Computed values

Formula  Space group  System  Method  Remark  Calculated energy band gap [eV]  measured
tetragonal RuCo₂Ni₂Si₁₀  I4mm  8 GPa  PBEsol  -  0.0  -
rhombohedral ScGaN₂  R3̄m  using the ScInN₂ cell parameters  r²SCAN  -  1.8  -
rhombohedral La₄Hf₃O₁₂  R3̄  using the La₄Ti₃O₁₂ cell parameters  TPSS  -  4.5  -
h-boron nitride  P6₃/mmc  uniaxially strained by +1.2% along [11̄00]  HSE06@PBE  -  4.8  unstrained BN (hexagonal, P63/mmc): band gap = 5.96 eV
rhombohedral Mn₂S₃ (manganese(III) sulfide)  R3̄c  -  LDA (VWN)  -  0.0  -
tetragonal Mg₄STe₃  P4̄m2  -  RPBE  -  2.2  -
tetragonal CdAs₂ (cadmium diarsenide)  I4₁22  +2% (001) biaxial strain, out-of-plane dimension fixed  r²SCAN  -  0.5  unstrained CdAs2 (I4122): band gap = 0.99 eV (300 K, optical absorption)
hexagonal WMoS₄  P6̄m2  -  HSEsol  -  1.3  WMoS4 (alloy, P63/mmc): band gap = 1.4 eV (photoluminescence at ambient conditions)
tetragonal lead titanate  P4mm  under biaxial strain of +0.5% in the (001) plane  PBE0  -  3.9  -
monoclinic Cr₃SnO₈  C2/m  -  PBEsol  -  0.0  -
trigonal InGaP₂  P3m1  under biaxial strain of -0.8% in the (0001) plane  AM05  -  0.5  InGaP2 (phase not stated): band gap = 1.83 eV (p-type layer in tandem cell)
trigonal Ga₃AsSb₂  P3m1  -  PBE  -  0.0  -
orthorhombic LaSbN₂I₂  Pmm2  4 GPa  HSE06  -  0.0  -
Sn2GeAl5  P3m1  -  optB88-vdW  -  0.0  -
monoclinic InTaCl₈  P2  -  HSE06@PBE  -  4.1  -
hexagonal PaN (protactinium nitride)  P6₃/mmc  -  rev-vdW-DF2  -  0.0  -
hexagonal AuSn  P6₃/mmc  using the PtSn cell parameters  PBEsol  -  0.0  unstrained AuSn (B8_1, P63/mmc): band gap = 0 eV (a metal, no gap)
WSe₂ (tungsten diselenide)  -  two-dimensional crystal  optB86b-vdW  -  0.0  -
tetragonal MoSiC₂  P4̄m2  under biaxial strain of +1% in the (001) plane  AM05  -  0.0  -
orthorhombic Ag₂PdO₂  Immm  [010], [001] shear strain component = +0.75%  PBEsol  -  0.0  -
monoclinic Si₂GeN₄  P2₁/m  uniaxially strained by -2% along [010]  PBE+D3(BJ)  -  3.8  -
Ge2ZrTiO6  R3m  +1.2% uniaxial strain along [0001]  rSCAN  -  2.7  -
monoclinic W₃MoO₁₂  Cm  7.5 GPa  HSE06@PBE  doubtful: the cells may differ in a second way, such as a distortion that only some of them made, so their differences needn't come from the stated change  2.9  -
Cs2CdSeSO6  R3m  -  GW (G₀W₀@PBE)  -  5.4  -